[DFT-r2SCAN] orthorhombic YAg6Zn6 (Immm) (remark: −1.24 eV and −0.75 eV on other faces): adsorption energy of NH3 by r2SCAN = -1.19 eV
[r2SCANh] rhombohedral BiSc15W16N48 (R3): computed band gap with spin-orbit coupling = 1.57 eV, density = 8.05 g/cm³, energy above competing phases = 86 meV/atom
[r2SCANh] α-quartz germanium(IV) oxide: volume = 13.6 Å³ per atom; vs experiment: volume 13.53 Å³/atom (diffraction)
[r2SCAN+rVV10] LiNbO3-type LiReO3: bulk modulus = 156 GPa
[DFT-r2SCAN] rhombohedral SrZrN2 (R-3m): density = 5.89 g/cm³, energy above competing phases = -85 meV/atom, cohesive energy = 5.83 eV/atom
[r2SCAN+rVV10] Sr2ZnGa7 (P-4m2): elongation of the equilibrium shape = 1.12, flatness of the equilibrium shape = 1, mean surface energy of the equilibrium shape = 0.97 J/m², formation energy of a 5 nm particle = -0.323 eV per atom, sphericity of the equilibrium shape = 0.95
[DFT-r2SCAN] tetragonal LaCoAsH (001) surface (P4/nmm): surface energy = 1.10 J/m²
[DFT-r2SCAN] hexagonal Sc3Pt2In3 (P-62m): formation energy = -0.96 eV per atom
[DFT-r2SCAN] columbite-type cadmium metatantalate: density = 8.44 g/cm³, energy above competing phases = -13 meV/atom, cohesive energy = 6.53 eV/atom
[DFT-r2SCAN] CaCuSn3 (Cmmm), (010) surface: work function = 4.94 eV
[DFT-r2SCAN] orthorhombic HfPdGa2 (Pnma): volume = 16.3 Å³ per atom
[DFT-r2SCAN] tetragonal GdPt2In5Sn2 (I-4m2): largest atomic moment = 7.14 μB, magnetisation = 0.00 T, size of the spin polarisation at Fermi level = 0.00 %, lead of parallel spins over the best other order = -19 meV per magnetic atom